1. Al2Se5 (space group No. 12), -2% uniaxial strain along [010]: LDA calculated direct gap Eg,dir 1.578 eV
2. CaNb2O6 (space group No. 12), +1% biaxial strain in the (001) plane, other dimensions held: HSEsol calculated direct gap Eg,dir 5.296 eV, strain energy 2.549 meV atom⁻¹, avg. in-plane stress (+ = tension) 2.983 GPa
3. TiPt2S2Se4 (space group No. 12), on the lattice of HfPt2S2Se4: LDA calculated direct gap Eg,dir 0.395 eV
4. SrC2-II (space group C2/c): PBEsol calculated direct gap Eg,dir 2.336 eV
5. Lu2Si2O7 (space group P21/c): DD-r2SCANH calculated direct gap Eg,dir 8.435 eV; vs experiment: Lu2Si2O7 (C2/m): optical gap = 7.15 eV (10 K, exciton peak in synchrotron VUV luminescence excitation)
6. Ag3AsS4 (space group No. 121): TM calculated direct gap Eg,dir 0.606 eV
7. Li3BrICl (space group No. 9), +1.5% biaxial strain in the (100) plane: HSE06 calculated direct gap Eg,dir 5.467 eV
8. Be3Zn3S4Te2 (space group No. 156): r2SCANh calculated direct gap Eg,dir 2.437 eV
9. Mg2GeO4 (space group No. 164): DD-r2SCANH calculated direct gap Eg,dir 7.431 eV; vs experiment: Mg2GeO4 (spinel, Fd-3m): optical gap = 5.1 eV (film, spectroscopic ellipsometry)
10. GaSiCN (space group No. 156): HSE06 calculated direct gap Eg,dir 4.144 eV
11. LaCuO2 (space group No. 194), +0.5% biaxial strain in the (0001) plane: PBE0 calculated direct gap Eg,dir 4.706 eV
12. ordered In0.6Al0.4P0.6As0.4 (space group No. 44), +2% biaxial strain in the (001) plane: WC calculated direct gap Eg,dir 0.728 eV
13. Pb2MgS2Se (space group No. 164): DSH+SOC calculated direct gap Eg,dir 0.936 eV
14. MgAg2GeSe4 (space group No. 82), +1.6% uniaxial strain along [100]: HSE06 calculated direct gap Eg,dir 1.584 eV, strain energy 0.598 meV atom⁻¹, uniaxial stress (+ tensile, − compressive) 0.465 GPa
15. Cd4ZnS5 (space group I-4m2): LDA calculated direct gap Eg,dir 1.080 eV
16. ordered Al2Se1.5S1.5 (space group No. 8), +0.5% uniaxial strain along [001]: HSE06+D3(BJ) calculated direct gap Eg,dir 2.357 eV, strain energy 0.177 meV atom⁻¹, uniaxial stress (+ tensile, − compressive) 0.556 GPa